First-principles data

Crystal & Symmetry & expt. & Theory & Spin contribution to the Os magnetic moment [μB] \\
\hline
OsO2 & P42/mnm & - & optB88-vdW & 0.00 \\
NaOsO$_3$ (sodium osmium oxide) & Pnma & ordered moment 1 μB (perovskite, for Os) & BLYP & 0.76 \\
LiCa3OsO6 & R-3c & ordered moment 2.2 μB (for Os, neutron powder diffraction) & LAK & 1.43 \\
LaOs2 & P63/mmc & - & vdW-DF-cx & 0.00 \\